First-principles data

Q: What does DFT (LDA) give for ZnCd2Se3 (P3m1)?
A: The computed min. direct gap is 0.329 eV.
As measured, ZnCd2Se3 (alloy, P63mc) has a band gap of 1.99 eV (295 K, photoluminescence).

Q: What does DFT-HSE06 give for MgAgGaSe2S (P1)?
A: The computed min. direct gap is 1.654 eV.

Task: estimate the SCAN+rVV10 result for Th₂NAsO (P3m1, #156) (+1.5% (0001) biaxial strain).
Answer: computed min. direct gap 1.488 eV

Q: What does DFT-HSE06 give for MgZn3Te4 (Pm)?
A: The computed min. direct gap is 2.214 eV.
When MgZn3Te4 (alloy, F-43m) is measured, the band gap is 2.4 eV (UV-vis-NIR transmittance).

Task: estimate the BEEF-vdW result for potassium tetrachlorozincate (K₂ZnCl₄) (I4/mmm, #139) (in the unit cell of Rb₂ZnCl₄).
Answer: computed min. direct gap 3.245 eV

Q: What does rSCAN give for Cd2Zn3Se3Te2 (R3m)?
A: The computed min. direct gap is 0.445 eV.

Q: What does HSE06+D3 give for ZrHfS₄ (P2/m, #10) (under uniaxial strain of -1% in the [010] direction)?
A: The computed min. direct gap is 1.777 eV, the E_strained − E_unstrained is 1.058 meV atom⁻¹ and the axial stress under uniaxial loading (tensile positive) is -1.383 GPa.

Q: What does DFT-r2SCAN give for Ta2O5 (Cmmm) (+1.6% biaxial strain in the (010) plane)?
A: The computed min. direct gap is 3.080 eV.
Experiment gives unstrained Ta2O5 (Amm2) a band gap of 4.0 eV (powder, diffuse reflectance).

Task: estimate the ωB97X result for CdPb₆Se₇ (I4/mmm, #139) (+0.5% (110) biaxial strain) (remark: doubtful: the k-mesh, or the interpolation on it, may be too coarse).
Answer: computed min. direct gap 7.705 eV

Q: What does DFT-HSE06 give for CdPb2S3 (Immm) (+1.6% biaxial strain in the (001) plane)?
A: The computed min. direct gap is 1.751 eV.

Task: estimate the TASK result for In₄CdP₄Se (R3m, #160) (+1.2% shear, axes [1-100] and [11-20]).
Answer: computed min. direct gap 1.499 eV

Q: What does DFT-HSE06 give for Ru₂ZrGe (Fm-3m, #225)?
A: The computed min. direct gap is 0.717 eV.

Task: estimate the HSE12s result for Li6AsP (P-6m2).
Answer: computed min. direct gap 2.744 eV

Task: estimate the HSE12+SOC result for Ga₂C (P6₃/mmc, #194) (remark: doubtful).
Answer: computed min. direct gap 2.488 eV

Task: estimate the DFT-HSE06 result for AgAl2O3Cl (Cm).
Answer: computed min. direct gap 3.367 eV, directionally averaged hole effective mass (harmonic mean) 1.283 mₑ, G_H 19.55 GPa, Hill-averaged Young's modulus 53.52 GPa, Poisson's ratio from the Hill-averaged bulk and shear moduli 0.369 and longitudinal acoustic velocity (polycrystalline average) 4.905 km s⁻¹

Q: What does DFT-HSE06 give for beryllium oxide (BeO) (I4/m, #87)?
A: The computed min. direct gap is 8.360 eV.
In the lab, BeO (P63mc) shows a band gap of 10.6 eV.

Q: What does DD-RSH-CAM+SOC give for Sn₂TiHfC₄ (P3m1, #156) (-2% (11-20) biaxial strain)?
A: The computed min. direct gap is 2.020 eV.

Q: What does r2SCAN+rVV10 give for SnGe₃S₄ (Pm, #6) (+1.2% (001) biaxial strain)?
A: The computed min. direct gap is 1.611 eV.
Measurements on Ge0.75Sn0.25S (Pnma) find a smallest direct gap of 1.43 eV (nanostructure, diffuse reflectance).

Task: estimate the B1WC result for 3R-MoTe2 (R3m) (at 1.5 GPa).
Answer: computed min. direct gap 1.803 eV
Experimentally, MoTe2 (P63/mmc) at ambient pressure has a smallest direct gap of 1.06 eV (spectroscopic ellipsometry).

Task: estimate the WC result for PtHfO₄ (I4₁md, #109) (in the unit cell of GePtO₄).
Answer: computed min. direct gap 1.649 eV

Q: What does DFT-HSE06 give for Sn2Pb2S2TeSe (Pm) (+2.4% uniaxial strain along [100])?
A: The computed min. direct gap is 1.353 eV.

Q: What does WC give for Al₄SiGe₃O₁₄ (R-3m, #166)?
A: The computed min. direct gap is 2.792 eV.

Task: estimate the DFT (LDA) result for B3 beryllium selenide (under 5 GPa).
Answer: computed min. direct gap 4.505 eV
In experiments on BeSe (zincblende, F-43m) at ambient pressure, the smallest direct gap is 5.5 eV (direct gap at zone centre).

Q: What does r2SCAN+D3(BJ)-ATM give for Ga₃InPSb₂As (Pmm2, #25) (under uniaxial strain of -3% in the [001] direction)?
A: The computed min. direct gap is 0.318 eV.